{"compound": "LaNi2In2", "space_group": "C2/m", "method": "r²SCAN", "electron phonon coupling lambda": 0.35, "three lowest branches share of lambda [%]": 32, "superconducting temperature [K]": 0.00, "superconducting temperature anisotropic [K]": 0.10, "Sommerfeld coefficient with phonon enhancement [mJ/(K² mol of formula units)]": 8.7, "states of both spins at Fermi level [per eV per atom]": 0.55}
{"compound": "Na3Mg2P5O16", "space_group": "P2/c", "system": "at 600 K", "method": "r²SCAN", "median free path (heat carriers) [nm]": 2.8, "median speed (heat carriers) [km/s]": 2.5, "median lifetime (heat carriers) [ps]": 1.1}
{"compound": "SrHf2F10", "space_group": "C2/c", "method": "r²SCAN", "remark": "without LO-TO splitting", "highest zone-center phonon frequency [cm-1]": 625}
{"compound": "Cs6Fe2O5", "space_group": "C2/m", "method": "r2SCAN+U+rVV10", "nearest neighbours (Fe–O) [Å]": 1.87, "nearest neighbours (Cs–O) [Å]": 2.86}
{"compound": "alpha-PtO2", "space_group": "P-3m1", "system": "valence-band holes", "method": "HSE06+SOC", "highest power factor over relaxation time (300 K) [×10¹⁰ W/(m K² s)]": 30, "highest power factor over relaxation time (600 K) [×10¹⁰ W/(m K² s)]": 50, "highest power factor over relaxation time (900 K) [×10¹⁰ W/(m K² s)]": 64}
{"compound": "Cd4SeS3", "space_group": "Pmn2_1", "experiment": "CdSe0.25S0.75 (alloy, P63mc): refractive index = 2.32 (film, transmission)", "method": "HSE06", "electronic permittivity": 5.31, "refractive index": 2.30, "birefringence": 0.019, "reflectance below the gap": 0.156, "electronic polarisability [Å³ per formula unit]": 29.1}
{"compound": "LiHoGe", "space_group": "P-62m", "system": "electron transport", "method": "HSE06", "Seebeck coefficient at 900 K (doping 1e+18 per cm³) [μV/K]": -26, "Seebeck coefficient at 900 K (doping 1e+19 per cm³) [μV/K]": -29, "Seebeck coefficient at 900 K (doping 1e+20 per cm³) [μV/K]": -51, "Seebeck coefficient at 900 K (doping 1e+21 per cm³) [μV/K]": -37}
{"compound": "CaCr2Se4", "space_group": "P2/m", "method": "r²SCAN", "mean phonon frequency (Ca) [cm-1]": 167, "mean phonon frequency (Cr) [cm-1]": 218, "mean phonon frequency (Se) [cm-1]": 149}
{"compound": "Ca2MoO5", "space_group": "C2", "method": "r²SCAN", "remark": "without LO-TO splitting", "highest zone-center phonon frequency [cm-1]": 818}
{"compound": "GaAl3O6", "space_group": "R-3", "system": "at 600 K", "method": "r²SCAN", "lattice thermal conductivity [W/(m K)]": 8.2, "isotopically pure lattice thermal conductivity [W/(m K)]": 8.2, "lattice thermal conductivity in 100 nm grains [W/(m K)]": 6.2, "lattice thermal diffusivity [mm²/s]": 2.0, "isochoric heat capacity [MJ/(m³ K)]": 4.20, "heat capacity weighted anharmonic linewidth percent of frequency": 2.3}
{"compound": "YPtIn", "space_group": "P-62m", "experiment": "band gap = 0 eV (a metal, no gap)", "method": "r²SCAN", "calculated band gap with spin-orbit coupling [eV]": 0.00}
{"compound": "Cd3BeSe4", "space_group": "P-43m", "method": "r2SCAN+rVV10 and r2SCAN", "strongest Raman line [cm-1]": 69, "strongest Raman line percent of area": 67, "strongest Raman line efficiency [×10⁻⁹ per cm per sr]": 1800, "total Raman efficiency [×10⁻⁹ per cm per sr]": 2700, "mean electronic permittivity": 6.31}
{"compound": "marcasite FeS2", "system": "at 600 K", "method": "r²SCAN", "frequency below which heat is carried (50%) [cm-1]": 191, "frequency below which heat is carried (90%) [cm-1]": 297}
{"compound": "Yb4Mg4Fe3H22", "space_group": "P-43m", "system": "electron transport", "method": "HSE06+SOC", "Seebeck coefficient at 600 K (doping 1e+18 per cm³) [μV/K]": -678, "Seebeck coefficient at 600 K (doping 1e+19 per cm³) [μV/K]": -480, "Seebeck coefficient at 600 K (doping 1e+20 per cm³) [μV/K]": -291, "Seebeck coefficient at 600 K (doping 1e+21 per cm³) [μV/K]": -131}
{"compound": "Zn3V2O8", "space_group": "Cmce", "system": "valence-band holes", "method": "HSE06+SOC", "Seebeck coefficient at 600 K (doping 1e+18 per cm³) [μV/K]": 699, "Seebeck coefficient at 600 K (doping 1e+19 per cm³) [μV/K]": 501, "Seebeck coefficient at 600 K (doping 1e+20 per cm³) [μV/K]": 308, "Seebeck coefficient at 600 K (doping 1e+21 per cm³) [μV/K]": 146}
{"compound": "Mg3(AsO4)2", "space_group": "P2_1/c", "system": "valence-band holes", "method": "r2SCAN+SOC", "remark": "The holes are so heavy that they may hop rather than move in bands, which the calculation assumes", "Seebeck coefficient at 900 K (doping 1e+18 per cm³) [μV/K]": 889, "Seebeck coefficient at 900 K (doping 1e+19 per cm³) [μV/K]": 690, "Seebeck coefficient at 900 K (doping 1e+20 per cm³) [μV/K]": 492, "Seebeck coefficient at 900 K (doping 1e+21 per cm³) [μV/K]": 292}
{"compound": "HoNbO4", "space_group": "C2/c", "system": "at 600 K", "method": "r²SCAN", "cubic forces at classical thermal displacements percent of harmonic": 20, "four phonon percent of heat carrying phonons scattering": 14, "tunnelling percent of conductivity": 22}
{"compound": "SrCa2ZnF8", "space_group": "P2/m", "method": "r²SCAN", "electron Frohlich coupling": 4.74, "electron polaron binding [meV]": 236, "electron polaron mass [m_e]": 2.1, "hole Frohlich coupling": 23.5, "mean longitudinal polar phonon [meV]": 46}
{"compound": "Ga2AlN3", "space_group": "Imm2", "system": "at 600 K", "method": "r²SCAN", "frequency below which heat is carried in 100 nm grains (50%) [cm-1]": 143, "frequency below which heat is carried in 100 nm grains (90%) [cm-1]": 288}
{"compound": "ZrOS", "space_group": "P2_13", "method": "r²SCAN", "mean longitudinal polar phonon [meV]": 60}
{"compound": "NaCd2Zn2P3", "space_group": "R-3m", "system": "at 300 K", "method": "r²SCAN", "lattice thermal conductivity within one 100 nm grain (a) [W/(m K)]": 3.2, "lattice thermal conductivity within one 100 nm grain (b) [W/(m K)]": 3.2, "lattice thermal conductivity within one 100 nm grain (c) [W/(m K)]": 0.61}
{"compound": "BaGeSiS4", "space_group": "P2_1/m", "method": "r2SCAN+rVV10 and r2SCAN", "strongest infrared line [cm-1]": 486, "strongest infrared line's intensity [km/mol]": 635, "total infrared intensity [km/mol]": 2633, "highest polar longitudinal frequency [cm-1]": 580}
{"compound": "wurtzite AlAs", "space_group": "P6_3mc", "experiment": "AlAs (sphalerite, F-43m): electronic permittivity = 8.16 (extrapolated to high frequency)", "method": "r²SCAN", "strongest Raman line [cm-1]": 354, "strongest Raman line percent of area": 47, "strongest Raman line efficiency [×10⁻⁹ per cm per sr]": 180, "total Raman efficiency [×10⁻⁹ per cm per sr]": 390, "mean electronic permittivity": 8.20}
{"compound": "monoclinic SiP2O7", "system": "electron transport", "method": "HSE06+SOC", "Seebeck coefficient at 300 K (doping 1e+18 per cm³) [μV/K]": -411, "Seebeck coefficient at 300 K (doping 1e+19 per cm³) [μV/K]": -220, "Seebeck coefficient at 300 K (doping 1e+20 per cm³) [μV/K]": -74}